Benchmark for LiBaSbS3 (Pbam)

Volume: expt.: 25.98 Å³/atom (293 K, diffraction) | calculated: DFT (r2SCAN) 26.71 Å³/atom; r2SCAN+rVV10 26.03 Å³/atom